DFT results

## magnetoplumbite-type SrGa12O19
r2SCAN results
bulk modulus: 197 GPa

## NaBe6Sc4Si12O36 [P6/m, No. 175]
r2SCAN results
remark: the magnetic order is undecided
magnetic moment: 0.02 μB/atom

## LiAl5O2N4(100) surface [P2/m, No. 10]
r2SCAN results
ionization potential: 5.52 eV

## Mg3Sc2Hf3O3N5 [P4/mmm, No. 123]
r2SCAN results
formation energy: -2.35 eV/atom

## BeAl15Hf7VO40 [P1, No. 1]
r2SCAN0 results
volume: 10.9 Å³/atom

## MoO2(0001) surface [P63/mmc, No. 194]
r2SCAN+rVV10 results
surface energy: 0.21 J/m2

## CaNi2Rh3 [P6/mmm, No. 191], neutral Ca-site vacancy
r2SCAN results
change of the net moment by a vacancy: 1.4 μB

## Sc3Zr2N [P63/mmc, No. 194]
r2SCAN results
remark: the magnetic order is undecided
largest atomic moment: 0.25 μB
magnetisation: 0.00 T
size of the spin polarisation at Fermi level: 14 %
lead of parallel spins over the best other order: 0.0 meV per magnetic atom

## kesterite-type Cu2ZnSiTe4
HSE06 results
volume: 26.9 Å³/atom

## Si9O2N6 [P21, No. 4], neutral N-site vacancy
r2SCAN results
change of the net moment by a vacancy: 1 μB

## ThCu2Ge2 [I4/mmm, No. 139]
r2SCAN results
calculated band gap: 0.00 eV

## Cd15SnGe8Si8P32(201) surface [P-4, No. 81]
r2SCAN results
remark: may be polar
surface energy: 0.79 J/m2

## Sr2Pb4(OH)2S5 [R-3m, No. 166]
r2SCAN+rVV10 results
exfoliation energy: 22.6 meV/Å²

## BaMg2Sb2 [P-3m1]
an optimally tuned hybrid with spin-orbit coupling results
calculated band gap: 1.36 eV

## Ti2PS2 [R-3m, No. 166]
r2SCAN results
volume: 18.3 Å³/atom

## double perovskite Sr2CaWO6 [P21/c, No. 14]
a hybrid's calculation of manganese's light (HSE06 ΔSCF on r2SCAN+U's structure, scaled to measurement) results
energy of Mn²⁺'s emission: 1.84 eV

## Ba3Sr9Bi4I4Br8 [P4/mmm]
HSE06 results
formation energy: -1.81 eV/atom

## Ca3PbTi4O12 [R-3]
r2SCAN results
density: 4.49 g/cm³
energy above competing phases: 44 meV/atom
cohesive energy: 6.27 eV/atom

## Ba2GaTaO6 [Fm-3m, No. 225]
PBE0 results
calculated band gap: 6.34 eV

## HfFeSi2(010) surface [Pbam, No. 55]
r2SCAN results
surface energy: 2.10 J/m2

## CsAg2VSe2S2 [P2, No. 3]
r2SCAN results
formation energy: -0.79 eV/atom

## NiPb(001) surface [P4/nmm, No. 129]
r2SCAN results
adsorption energy of whole H2S in r2SCAN: -0.09 eV

## MgFeRh2 [Fm-3m, No. 225]
r2SCAN results
bulk modulus: 172 GPa

## Sr2BeSbAs [I4122, No. 98]
HSE06 results
calculated least direct gap: 0.55 eV

## La2C3 [I-43d], (310) surface
r2SCAN results
remark: perhaps lowered by a distortion
surface energy: 0.78 J/m2

## Y2RhGe6 [Cmce]
r2SCAN results
magnetic moment: 0.00 μB/atom

## Sc2Hf4Pd16Si7 [P4/mmm, No. 123]
LDA results
volume: 14.8 Å³/atom

## Ag15Sn2P15N32(100) surface [I-4, No. 82]
r2SCAN results
surface energy: 1.49 J/m2

## Cu2TeSe2 [C2, No. 5]
r2SCAN+rVV10 results
bulk modulus: 68 GPa

## Mg2Zr3N5 [I4/mmm, No. 139]
PBEsol results
volume: 11.3 Å³/atom

## LiBiO2(OH)2 [C2/c, No. 15]
r2SCAN+D4 results
volume: 10.5 Å³/atom

## Gd2Hf2O7 [Pmm2, No. 25]
r2SCAN results
remark: the magnetic order is undecided
magnetic moment: 0.00 μB/atom